Computed values

When KCl is calculated with PBE, the V/N is 32.5 A^3/atom. As measured, it has a volume of 30.94 Å³/atom (diffraction). We ran PBEsol on B3 AgBr and found that its V/N is 28.9 A^3/atom. Experiment gives AgBr (Fm-3m) a volume of 24.04 Å³/atom (diffraction). We ran PBE on CsCl-type IrAl and found that its V/N is 13.7 A^3/atom. When ZrO2 (P42/nmc) (at 5 GPa) is calculated with PBE, the V/N is 11.2 A^3/atom. Experiment gives ZrO2 (P42/nmc) at ambient pressure a volume of 11.16 Å³/atom (diffraction). We ran r2SCAN on Ca₂MgWO₆ (Fm3̄m) and found that its V/N is 11.8 A^3/atom. In the lab, Ca2MgWO6 (P21/c) shows a volume of 11.60 Å³/atom (293 K, diffraction). When BaGaGeH (P3m1) is calculated with MACE-MPA-0 (machine-learned potential), the V/N is 21.6 A^3/atom. We ran PET-OMat-S (machine-learned potential) on 2H-LiNbS₂ (P6₃/mmc) (at 3 gigapascals) and found that its V/N is 15.5 A^3/atom. Experimentally, LiNbS2 (P63/mmc) at ambient pressure has a volume of 15.49 Å³/atom (diffraction). We ran PET-OMAD-S (machine-learned potential) on Mg2Si (Fm-3m) (+0.5% biaxial strain in the (110) plane) and found that its V/N is 21.2 A^3/atom. In the lab, unstrained Mg2Si (Fm-3m) shows a volume of 21.34 Å³/atom (diffraction). We ran PBEsol on ZnSe and found that its V/N is 22.3 A^3/atom. Experiment gives ZnSe (F-43m) a volume of 22.76 Å³/atom (diffraction). When L12 ScAl₃ is calculated with PET-OMat-S (machine-learned potential), the V/N is 17.3 A^3/atom. When O3-NaRhO2 (R-3m) is calculated with PBE, the V/N is 11.2 A^3/atom. Measurements on it find a volume of 10.75 Å³/atom (diffraction). When Ti₄Al₂CN (P3̄m1) is calculated with PET-MAD-S 1.6 (machine-learned potential), the V/N is 13.5 A^3/atom. We ran PET-OMat-S (machine-learned potential) on TaVN2 (P-6m2) and found that its V/N is 9.8 A^3/atom. When B1 LiCl is calculated with PBEsol, the V/N is 16.2 A^3/atom. When it is measured, the volume is 17.00 Å³/atom (diffraction). When Sr₂InTaO₆ (I4/m) is calculated with PBEsol, the V/N is 13.3 A^3/atom. As measured, Sr2InTaO6 (I4/m) has a volume of 13.68 Å³/atom (diffraction). When TiRhCuAl (P4mm) is calculated with MACE-MPA-0 (machine-learned potential), the V/N is 14.0 A^3/atom.